Calculated properties

Crystal & Space group & Case & experiment & Method & Result \\
\hline
LiH & R3m & -1.5% biaxial strain in the (0001) plane & - & hybrid DFT (HSE06) & theoretical E$_g$^dir 4.262 eV; E(ε) − E(0) 1.321 meV atom⁻¹; mean in-plane stress (negative in compression) -1.801 GPa \\
lithium indium fluoride (LiInF$_4$) & Cmmm & lattice fixed to that of LiGaF$_4$ & - & hybrid DFT (HSE06) & theoretical E$_g$^dir 7.412 eV \\
barium aluminum oxide (Ba$_2$Al$_2$O$_5$) & C2/m & - & - & Hartree-Fock & theoretical E$_g$^dir 13.67 eV \\
hafnium diselenide & R$\bar{3}$m & - & HfSe2 (1T, P-3m1): smallest direct gap 2.02 eV (reflectivity) & MS2 & theoretical E$_g$^dir 1.597 eV \\